| Compound | Symmetry | Case | Method | Remark | Result | expt. |
|---|---|---|---|---|---|---|
| TiNbNi₂Zn₂ intermetallic | P3̄m1, no. 164 | (101̄0) surface, 14.7 Å film | DFT (PBEsol) | - | work function Φ 4.88 eV | - |
| Ge₃C(112̄0) slab | R3̄m, no. 166 | 7.3 Å film | HSE06 hybrid DFT | - | density of states within about 0.2 eV of the Fermi energy 0.216 states/eV per atom | - |
| BiSb₇O₄S₈ | I4mm, no. 107 | - | r²SCAN+D3(BJ) | doubtful | theoretical energy gap 0.21 eV | - |
| Sc₅Pd₄Zn intermetallic | P4/mmm, no. 123 | neutral Sc on the Zn site (Sc(Zn)), 40-atom cell, from the pure elements | r²SCAN+SOC | doubtful: it includes the strain energy of another functional's geometry | defect formation enthalpy ΔHf 1.83 eV | - |
| Si | Ia-3 | (110) surface, 7.0 Å film, hydrogen-capped | HSE06 hybrid DFT | - | theoretical minimum direct band gap 1.683 eV | bulk Si (BC8, Ia-3): band gap 0.03 eV (direct) |
| PdCuAl₂ intermetallic | Fm3̄m, no. 225 | - | DFT (PBEsol) | - | density of states within about 0.2 eV of the Fermi energy 0.206 states/eV per atom; Fermi velocity averaged over the Fermi surface 11.87 10⁵ m/s | - |
| HfZrSbAs | P3̄m1, no. 164 | - | vdW-DF3-opt1 | - | density of states within about 0.2 eV of the Fermi energy 0.272 states/eV per atom | - |
| niobium molybdenum tin germanide Nb₃Mo₃SnGe | R3, no. 146 | neutral N interstitial (Nᵢ), 32-atom cell | r²SCAN+SOC | - | density of states within about 0.4 eV of the Fermi energy 0.429 states/eV per atom | - |
| GeO₂ | C2/m, no. 12 | - | HSE06 hybrid DFT | - | cell volume per atom 9.8 Å³/atom | GeO2 (P42/mnm): volume 9.22 Å³/atom (diffraction) |
| ScWN3 | P21/m | - | HSE06 hybrid DFT | - | shortest interatomic distance 1.785 Å | - |
| potassium tantalum oxide KTaO₃ | Cmmm, no. 65 | neutral O monovacancy (V(O)) (site 3 of 3), 30-atom cell | HSE06 hybrid DFT | doubtful: the moment doesn't fit the electron count, so bands are partly filled on this k-mesh | theoretical max. energy gap near EF 3.062 eV; theoretical E_gap (HOMO-LUMO) 0.000 eV; total spin moment per cell 1.5 μ_B; largest local magnetic moment (spin contribution) 0.188 μ_B | KTaO3 (Pm-3m): band gap 3.5 eV (n-type) |
| MgHfPd₂ intermetallic | Fm3̄m, no. 225 | Mn atom occupying a Hf lattice site (Mn(Hf)), 1 in 8 | PET-OMat-S (machine-learned potential) | - | substitutional energy 0.88 eV | - |
| Ge7Si | Pm | neutral Si vacancy, 32-atom cell, Si-rich | optPBE-vdW | doubtful: it includes the strain energy of another functional's geometry | defect formation enthalpy ΔHf 1.78 eV | - |
| Zn₅SSe₂Te₂ | I4̄m2, no. 119 | - | DFT (PBEsol) | - | conduction-band effective mass 0.09 m_e | - |
| ZrMnRh2 | Fm-3m | neutral Rh-on-Zr antisite, 32-atom cell, from the pure elements | DFT (PBEsol) | - | defect formation enthalpy ΔHf 2.51 eV | - |
| Ga₇PAs₅Sb | P1, no. 1 | Pb atom occupying a Ga lattice site (Pb(Ga)) (site 3 of 7), 1 in 14 | r²SCAN+D3(BJ) | doubtful: it includes the strain energy of another functional's geometry | substitutional energy 1.78 eV | - |
| TiRu₂Ni₂Al₃ intermetallic | Amm2, no. 38 | - | r2SCAN meta-GGA | - | density of states within about 0.4 eV of the Fermi energy 0.434 states/eV per atom | - |
| barium nickel germanide BaNiGe | P4/nmm, no. 129 | - | DFT (PBEsol) | - | cell volume per atom 26.7 Å³/atom | BaNiGe (Pnma): volume 25.03 Å³/atom (293 K, diffraction) |
| AgSn | I4/m | (101) surface, 8.9 Å film | DFT (PBEsol) | - | theoretical energy gap 0.00 eV | - |
| Ti₂Rh intermetallic | I4/mmm, no. 139 | (110) surface, 6.4 Å film | HSE06 hybrid DFT | - | work function Φ 4.22 eV | - |
| IrRh | Pmmn | (110) surface, 6.6 Å film | DFT (PBEsol) | - | work function Φ 5.35 eV | - |
| W₄Mo₃ intermetallic | C2/m, no. 12 | - | r2SCAN meta-GGA | - | unit-cell edge length a 9.484 Å; lattice parameter b 4.471 Å; unit-cell parameter c 5.242 Å | - |
| SrMoO4 | P21/c | V substituting for Mo, 1 in 4 | r2SCAN meta-GGA | - | substitutional energy 1.02 eV | - |
| Fe3CoPt4 | P4/mmm | (110) surface, 7.6 Å film | WC | - | work function Φ 4.75 eV | - |
| ScIrGa intermetallic | Pnma, no. 62 | - | DFT (PBEsol) | without LO-TO splitting | maximum zone-center phonon frequency (no LO-TO splitting) 261 cm⁻¹ | - |
| yttrium indium oxide Y₃InO | P6₃/mmc, no. 194 | neutral O monovacancy (V(O)), 30-atom cell | DFT-LDA | - | density of states within about 0.4 eV of the Fermi energy 0.896 states/eV per atom | - |
| Ti₅Ru₄Al intermetallic | P4/mmm, no. 123 | (110) surface, 8.7 Å film | r2SCAN meta-GGA | - | mean nearest-neighbor separation 2.570 Å; film thickness (nucleus to nucleus) 6.848 Å; shortest interatomic distance 2.450 Å | - |
| α-NiMoO₄ | C2/m, no. 12 | - | WC | doubtful: it includes the strain energy of another functional's geometry | ΔEf -1.59 eV/atom | formation enthalpy -251.3 kcal/mol (298 K) |
| AgAu₃C₄N₄S₄ | P1, no. 1 | - | DFT (PBEsol) | - | direction-averaged hole mass mh (harmonic mean) 0.867 m_e; AgCNS–AuCNS mixing energy (C2/c endmembers as reference) 1.011 meV per atom | - |
| BaTiNiAs2 | I-4m2 | neutral As vacancy, 25-atom cell | DFT-LDA | - | theoretical E_gap (HOMO-LUMO) 0.000 eV | - |
| calcium zinc nitride Ca₃ZnN | Pm3̄m, no. 221 | P atom occupying a N lattice site (P(N)), 1 in 8 | r2SCAN meta-GGA | - | density of states within about 0.4 eV of the Fermi energy 0.583 states/eV per atom | - |
| Y₆GeTe₃Se₂(010) slab | C2/m, no. 12 | 6.2 Å film | DFT (PBEsol) | - | γ_surf 0.88 J/m² | - |